Simulation summary

compound; symmetry; system; theory; result; observed
SnV3O7; P2_1/m, monoclinic; -; PBE+U; magnetic moment per atom 0.27 μ_B/atom; -
wurtzite AlSb; -; +0.5% biaxial strain parallel to (11-20); AM05; "m_h* (harmonic average over directions) 0.209 m_e; strain-induced change in total energy 0.513 meV per atom; average in-plane normal stress (+ tensile, − compressive) 0.543 GPa"; unstrained AlSb (F-43m): hole mass = 0.4 m_e
Sn4SSe3; Imma; -; DFT-LDA; cell volume per atom 25.0 Å^3/atom; -
AlVSe4; -; two-dimensional crystal, biaxially strained in plane by -0.75%; PET-OMAD-S (machine-learned potential); "strain-induced change in total energy 0.885 meV per atom; average in-plane stress σ_2D (+ tensile, − compressive) -0.569 N/m"; -
PdPtSi2; Pmc21; -; PET-OMat-S (machine-learned potential); cell volume per atom 15.2 Å^3/atom; -
zinc-blende AlAs; F-43m, cubic; -; GFN1-xTB (tight binding); cell volume per atom 21.7 Å^3/atom; volume = 22.67 Å³/atom (diffraction)
KGaO2; Fd-3m, cubic; under an applied pressure of 5 GPa; PET-OMAD-S (machine-learned potential); cell volume per atom 17.2 Å^3/atom; KGaO2 (Pbca) at ambient pressure: volume = 15.07 Å³/atom (diffraction)
MoTe2; -; two-dimensional crystal; GGA-PBEsol; E_vac − E_CBM 3.73 eV; -